DFT results

rutile SnO2 in P42/mnm | LDA | volume 12 A^3/atom [observed: volume 11.92 Å³/atom (diffraction)]
monoclinic PbGeSiO₆ in No. 3 | PBE | heat of formation -1.5 eV per atom
monoclinic Pt₃NiGe₂Si₂ in No. 6, +2.4% uniaxial strain parallel to [001] | revPBE | theoretical band gap 0.0 eV
trigonal Cu₂SSe in No. 156, -1% (100) biaxial strain | PBEsol | cell parameter along the c axis 16.74 Å | theoretical density 5.650 g/cm³ | ⟨dNN⟩ 2.280 Å | min. Cu–1NN distance 2.261 Å | largest Cu–ligand distance in the first coordination shell 2.826 Å | out-of-plane strain ε⊥ for the (100) orientation 1.344 %
tetragonal TiCuAl in No. 107, lattice fixed to that of NiCuAl | r2SCAN | theoretical band gap 0.0 eV
tetragonal Pb₄C₃Ge in No. 115, at a pressure of 4 GPa | r2SCAN | cell parameter a 3.811 Å | cell parameter along the c axis 11.43 Å | theoretical density 9.379 g/cm³ | ⟨dNN⟩ 2.340 Å | min. Ge–1NN distance 2.661 Å | largest Ge–ligand distance in the first coordination shell 2.661 Å
hexagonal InAlS₃ in No. 194, +0.5% uniaxial strain parallel to [112̄0] | HSE06@PBE | theoretical smallest direct gap 2.203 eV
3R-gallium selenide, -0.75% (0001) biaxial strain | rVV10 | softest optical mode frequency at q = 0 (negative if unstable) 54.50 cm^-1
monoclinic HfTa₂Nb₄N₇ in No. 8, +1% biaxial (001) strain at constant perpendicular cell length | PBE | mean density of states in a window of roughly ±0.4 eV centred on EF 0.375 states/eV per atom | energy difference ΔE with respect to the unstrained lattice 4.484 meV/atom | average in-plane stress (tensile positive) 6.734 GPa
cubic Bi₃GaBr₃ in No. 221 | PBE | heat of formation -0.2 eV per atom
orthorhombic Pb₂HfTiO₆ in No. 38 | PBEsol | softest optical mode frequency at q = 0 (negative if unstable) -70.75 cm^-1 | mean clamped-ion dielectric constant 6.701 | long-wavelength refractive index n∞ averaged over polarisation directions 2.589
monoclinic CSiO₄ in No. 5 | revPBE | CBM effective mass 0.60 m_e
cubic Pd (palladium) in No. 227 | MEAM (force field) | softest optical mode frequency at q = 0 (negative if unstable) 92.49 cm^-1
orthorhombic K₃PS₂Se₂ in No. 42 | PET-OMAD-S (machine-learned potential) | Hill-averaged shear modulus GH 8.10 GPa | VRH Young's modulus 21.09 GPa
Hf2ZrGeO8 in Cm | PBE | avg. NN distance at the Ge site (8 neighbors) 2.282 Å
orthorhombic CsCaI₂Br in No. 47, +1% (001) biaxial strain | PBEsol | volume 41 A^3/atom
monoclinic Fe₅Pt₃Ni₄ in No. 6, -1.2% (001) biaxial strain | PBEsol | magnetic moment 1.4 μ_B/atom
chalcopyrite copper gallium diselenide, +2.4% biaxial (001) strain at constant perpendicular cell length | PBE+D3(BJ) | energy difference ΔE with respect to the unstrained lattice 10.83 meV/atom | average in-plane stress (tensile positive) 3.092 GPa
trigonal RuCoNiGe₆ in No. 156, strained +5.4% in shear between [11̄00] and [0001] | PET-MAD-S 1.6 (machine-learned potential) | energy difference ΔE with respect to the unstrained lattice 5.054 meV/atom | shear stress 2.025 GPa
monoclinic FeCo₂ in No. 12 | PBEsol | volume 11 A^3/atom
cubic perovskite cesium zinc trifluoride | GW (G0W0 from PBE) | theoretical band gap 6.9 eV
monoclinic CuAlW₂O₈ in No. 3 | PBEsol | volume 10 A^3/atom
SiSe2 in Ibam, on the lattice of SiS2 | PBE0 | theoretical band gap 2.5 eV [observed: unstrained SiSe2 (phase not stated): band gap 2.4 eV]
tetragonal Ba₂ZnH₆ in No. 139 | HSE06 | theoretical smallest direct gap 3.554 eV
orthorhombic Nb₂TiVO₈ in No. 47 | PBE | mean density of states in a window of roughly ±0.4 eV centred on EF 0.487 states/eV per atom | spin polarization near the Fermi level 49.09 % | maximum spin magnetic moment on a single atom 1.406 Bohr magnetons
BiTeI (bismuth telluroiodide), 2D slab, isotropic in-plane strain of +1% | PBEsol (remark: doubtful) | E_vac − E_VBM 5.9 eV
hexagonal WMoP₂F₂ in No. 187 | PBE+D3(BJ) | heat of formation -0.4 eV per atom
cubic NaBaHfBiO₆ in No. 216 | PBE | heat of formation -2.2 eV per atom
BiSb₃Te₆, 2D slab, isotropic in-plane strain of +1% | PBEsol (remark: doubtful) | direction-averaged hole mass mh (harmonic mean) 0.425 m_e
rhombohedral IrNi₃Si₈ in No. 166, -2.4% (0001) biaxial strain | rev-vdW-DF2 | mean density of states in a window of roughly ±0.4 eV centred on EF 0.265 states/eV per atom
trigonal CsRbI₂ in No. 164, lattice fixed to that of CsRbBr₂ | PBEsol (remark: without LO-TO splitting) | ω_max(Γ) 111 cm^-1
orthorhombic NdLaAl₂Si₂ in No. 44 | PBE | heat of formation -0.6 eV per atom